Calculated properties

| Formula | Symmetry | Case | Functional | Remark | Result | experiment |
|---|---|---|---|---|---|---|
| Ta3Ti3C2N4 | P3m1, #156 | - | DFT (PBEsol) | - | lowest ω_opt(Γ) (< 0 if imaginary) 79.05 cm-1 | - |
| Sc4Sb3Se | Pm-3m, #221 | - | HSE06 hybrid DFT | - | enthalpy of formation -1.29 eV atom⁻¹ | - |
| GaHgSeI | P3m1, #156 | - | PET-MAD-S 1.6+D3(BJ) (machine-learned potential) | - | V/N 29.1 Å³/atom | - |
| Ba3Lu4O9 | R3 | +0.75% uniaxial strain along [1-100] | r2SCAN meta-GGA | - | V/N 16.2 Å³/atom | unstrained Ba3Lu4O9 (R3): volume 16.24 Å³/atom (diffraction) |
| CdMgSi2P4 | I-4, #82 | under biaxial strain of +2.4% in the (001) plane | PET-MAD-S 1.6 (machine-learned potential) | without LO-TO splitting | maximum zone-center phonon frequency (no LO-TO splitting) 460 cm-1 | - |
| zinc blende BeTe | - | +1.5% [110]/[001] shear strain | DFT (PBEsol) | - | calculated minimum vertical band gap 3.469 eV | unstrained BeTe (zinc blende, F-43m): smallest direct gap 4.1 eV (300 K, optical reflection) |
| GePtO4 | Cmmm, #65 | - | HSE06 hybrid DFT | - | calculated minimum vertical band gap 1.216 eV | - |
| Zr3NbC2N2 | Cmmm, #65 | - | DFT (PBEsol) | - | lowest ω_opt(Γ) (< 0 if imaginary) 133.4 cm-1; λ 0.584; electron mean free path at room temperature 5.750 nm | - |
| Al7Zr4B | P-6m2, #187 | - | DFT (PBEsol) | - | enthalpy of formation -0.37 eV atom⁻¹ | - |
| VZr2B4 | Immm, #71 | under biaxial strain of -1.2% in the (001) plane | PET-OMAD-S (machine-learned potential) | - | lowest ω_opt(Γ) (< 0 if imaginary) 195.5 cm-1 | - |
| Cd3ZnSTe3 | R3m, #160 | - | DFT (PBEsol) | - | compression modulus 46 GPa | - |
| MgLa2FeSe6 | R-3 | - | HSE06 hybrid DFT | doubtful | V/N 23.3 Å³/atom | - |
| TlCs4I5 | I4, #79 | - | DFT (PBEsol) | - | compression modulus 10 GPa | - |
| B2 FeSi | - | under biaxial strain of +1% in the (110) plane | CHGNet 0.3.0 (machine-learned potential) | - | V/N 10.6 Å³/atom | - |
| SnGaCu | P4/nmm, #129 | - | r²SCAN+SOC | - | enthalpy of formation 0.03 eV atom⁻¹ | - |
| Hg3AuCa | I4mm, #107 | lattice fixed to that of CaAuZn3 | DFT-LDA | - | average DOS within approximately ±0.2 eV of the Fermi level 0.407 states/eV per atom | - |